serrabrancaite (MnPO4·H2O): calculated and measured properties

Volume
- measured: 9.76 Å³/atom (diffraction)
- calculated, r2SCAN meta-GGA: 9.88 Å³/atom
- calculated, r²SCAN+U+rVV10: 9.72 Å³/atom
- calculated, r²SCAN+U: 9.9 Å³/atom